DFT results

VTe (vanadium monotelluride) (Cmcm), ε_[100] = +2.4%, uniaxial by PBEsol → average volume per atom 20.8 Å^3/atom; vs lab value: unstrained VTe (P63/mmc): volume 20.61 Å³/atom (diffraction)
B₄N₂PSb (R3m) by rev-vdW-DF2 → formation energy from the elements 0.07 eV atom⁻¹
Sn4Hg2S3Te3 (Pm), at 4 GPa by HSEsol → theoretical Eg 0.70 eV
Pd₂Ni (I4/mmm), AFM stacking of FM (110) layers by HSE06 (remark: doubtful: it includes the strain energy of another functional's geometry) → energy with respect to the ferromagnetically initialized state 122.6 meV per Ni atom
RbK₂Cu₃As₂ (R3̄m) by PET-MAD-S 1.6 (machine-learned potential) → average volume per atom 25.1 Å^3/atom
Li₂MnSiSe₄ (I4̄2m), biaxially strained by +0.75% in the (001) plane by r2SCANh → theoretical Eg 2.90 eV
Hf₃TaBi₂As₂ (P3m1) by PBEsol → D(E) averaged from about 0.2 eV below to about 0.2 eV above EF 0.365 states/eV per atom, Hill-averaged shear modulus GH 56.71 GPa, VRH-averaged elastic modulus E 147.0 GPa, elastic tensor component C11 163.2 GPa, elastic tensor component C12 91.04 GPa, elastic tensor component C13 98.80 GPa
Co₂Cu₂Ni₃ (Cm) by EAM (force field) → average volume per atom 11.2 Å^3/atom